Calculated properties

DFT (PBEsol) predicts that a slab cut parallel to the (100) plane of MgTe3Zn2 (approximately 11 Å thick, {110} in cubic notation) has a lattice parameter a of 6.216 Å, a b lattice parameter of 13.14 Å, an average nearest-neighbor distance of 2.624 Å and a thickness between the outermost atoms of 9.271 Å.
PBE+D3(BJ) predicts that Cu substituting for Be in BeI2 [C2/c] (1 in 10) has a lattice parameter a of 8.488 Å, a b lattice parameter of 11.09 Å, a c-axis length of 5.972 Å, a ⟨dNN⟩ (dopant site, 4-fold coordination) of 2.585 Å and a volumetric strain based on volume per atom of -0.125 %.
DFT (PBEsol) gives KSbO3 [R-3] a lattice parameter a of 5.424 Å, a c-axis length of 18.18 Å, a calculated density of 4.492 g/cc, an average nearest-neighbor distance of 2.125 Å and a minimum atomic pair distance r_min of 2.013 Å. In the lab, KSbO3 (R-3) shows a = 5.361, c = 18.211 Å (diffraction).
DFT (PBEsol) predicts that P substituting for Si in 2H-SiC [P63mc] (under -0.75% of biaxial strain in the (0001) plane, 1 in 18) has a lattice parameter a of 3.052 Å, a c-axis length of 5.062 Å, a ⟨dNN⟩ (dopant site, 4-fold coordination) of 1.819 Å and a volumetric strain based on volume per atom of -0.175 %.
DFT (PBEsol) gives N_C (site 2 of 3) in C3HfNbTa [Imm2, #44] (doped with 6.67% nitrogen) a lattice parameter a of 3.173 Å, a b lattice parameter of 4.494 Å, a c-axis length of 9.516 Å, a ⟨dNN⟩ (dopant site, 6-fold coordination) of 2.276 Å and a volumetric strain based on volume per atom of -0.290 %.
DFT (PBEsol) gives N3RuTiZr [P3m1, #156] a lattice parameter a of 3.185 Å and a c-axis length of 6.932 Å.
DFT (r2SCAN) gives Ta_Sc in B2 AlSc (substituted fraction x = 1/16) a lattice parameter a of 3.359 Å, a ⟨dNN⟩ (dopant site, 8-fold coordination) of 2.857 Å and a volumetric strain based on volume per atom of -1.137 %.
PBE+D3(BJ) gives Cl_S (site 3 of 6) in MoReS3Se [Pm, #6] (doped with 8.33% chlorine) (remark: doubtful: the cells may differ in a second way, such as a distortion that only some of them made, so their differences needn't come from the stated change) a lattice parameter a of 5.466 Å, a b lattice parameter of 3.148 Å, a c-axis length of 12.58 Å and a volumetric strain based on volume per atom of 2.347 %.
DFT (PBE) predicts that Co_Ni in Al3CuNi [P3m1, #156] (substituted fraction x = 1/6) has a lattice parameter a of 4.105 Å, a c-axis length of 4.922 Å, a ⟨dNN⟩ (dopant site, 11-fold coordination) of 2.555 Å and a volumetric strain based on volume per atom of -0.180 %.
PBE+D3(BJ) gives Ta_Nb (site 4 of 4) in ordered NbS1.5Se0.5 [P3m1, #156] (doped with 25% tantalum) a lattice parameter a of 3.335 Å, a c-axis length of 24.28 Å, a ⟨dNN⟩ (dopant site, 6-fold coordination) of 2.526 Å and a volumetric strain based on volume per atom of 0.184 %.
DFT (PBE) predicts that chromium niobate [I4_1md, #109] has a lattice parameter a of 6.646 Å, a c-axis length of 6.013 Å, a calculated density of 5.224 g/cc, an average nearest-neighbor distance of 1.946 Å and a minimum atomic pair distance r_min of 1.926 Å.
DFT (r2SCAN) gives scheelite-type calcium selenate a lattice parameter a of 5.053 Å and a c-axis length of 11.63 Å. Experiment gives CaSeO4 (I41/a) a = 5.054, c = 11.678 Å (single crystal, single-crystal X-ray diffraction).
PBE+D3(BJ) predicts that bismuth telluride [R-3m, #166] has a lattice parameter a of 4.380 Å, a c-axis length of 30.18 Å, a calculated density of 7.956 g/cc, an average nearest-neighbor distance of 3.100 Å and a mean interlayer d-spacing of 10.06 Å. When it is measured, a = 4.38 Å (trigonal) and the density is 7.85 g/cm³ (rhombohedral).
DFT (r2SCAN) gives Cl2ILi3 [I4/mmm, #139] a lattice parameter a of 3.915 Å and a calculated density of 2.950 g/cc.
DFT (PBEsol) predicts that CaIn2 [Cmcm, #63] (at a (10-10) biaxial strain of +1%) has a lattice parameter a of 4.923 Å, a b lattice parameter of 8.392 Å and a c-axis length of 7.714 Å.
DFT (PBEsol) predicts that Sc2InN3 [I4/mmm] has a lattice parameter a of 3.196 Å, a c-axis length of 13.65 Å, a calculated density of 5.876 g/cc, an average nearest-neighbor distance of 2.213 Å and a minimum atomic pair distance r_min of 2.190 Å.
DFT (r2SCAN) predicts that P_Si (site 3 of 8) in Ge3Si4 [Cm, #8] (doped with 6.25% phosphorus) has a lattice parameter a of 12.91 Å, a b lattice parameter of 3.924 Å, a c-axis length of 11.68 Å, a ⟨dNN⟩ (dopant site, 4-fold coordination) of 2.393 Å and a volumetric strain based on volume per atom of -0.473 %.
DFT (r2SCAN) predicts that rutile germanium dioxide has a lattice parameter a of 4.411 Å and a c-axis length of 2.870 Å. As measured, it has a = 4.39, c = 2.86 Å (rutile).
DFT (PBEsol) predicts that P substituting for Si (next to 3 Si and 1 Sn) in SnSi3 [R3m] (under +3% of biaxial strain in the (0001) plane ({111} on the underlying cubic axes), 1 in 21) has a lattice parameter a of 4.156 Å, a c-axis length of 19.46 Å, a ⟨dNN⟩ (dopant site, 4-fold coordination) of 2.531 Å and a volumetric strain based on volume per atom of -0.691 %.
DFT (PBE) predicts that Co3Fe2Ni3 [Pmmm, #47] has a lattice parameter a of 3.521 Å, a b lattice parameter of 3.541 Å and a c-axis length of 7.121 Å.
DFT (r2SCAN) predicts that Mg4ZrSnO8 [P2/m] has a lattice parameter a of 5.139 Å, a b lattice parameter of 3.092 Å, a c-axis length of 9.915 Å and an interaxial angle β in the conventional cell of 90.44 °.
DFT (LDA) gives Bi_Zn (site 3 of 5) in ordered ZnSe0.8Te0.2 [Cm, #8] (substituted fraction x = 1/15) a lattice parameter a of 6.977 Å, a b lattice parameter of 4.082 Å, a c-axis length of 16.67 Å, a ⟨dNN⟩ (dopant site, 4-fold coordination) of 2.865 Å and a volumetric strain based on volume per atom of 3.390 %.
DFT (r2SCAN) gives Hf_Sc (site 3 of 3) in GaN6Sc5 [P-3m1, #164] (substituted fraction x = 1/20) a lattice parameter a of 3.158 Å, a c-axis length of 15.34 Å, a ⟨dNN⟩ (dopant site, 6-fold coordination) of 2.213 Å and a volumetric strain based on volume per atom of -0.003 %.
DFT (r2SCAN) gives P_S (next to 3 Cd and 1 Hg) in Cd2HgS2Te [P3m1, #156] (substituted fraction x = 1/8) a lattice parameter a of 4.280 Å, a c-axis length of 10.76 Å, a ⟨dNN⟩ (dopant site, 4-fold coordination) of 2.479 Å and a volumetric strain based on volume per atom of -0.737 %.